Calculated properties

Calculations on Ti2SiCrC4 in P3m1 (on the lattice of Ti2SiMoC4) with HSE06 hybrid DFT yield a largest local magnetic moment (spin contribution) of 2.498 μ_B. With rev-vdW-DF2, we obtain for S (elemental sulfur) in P21/c (biaxial ε_∥ = -1%, (010) plane) an average volume per atom of 23.6 A^3/atom. As measured, unstrained S (P21/c) has a volume of 26.50 Å³/atom (diffraction).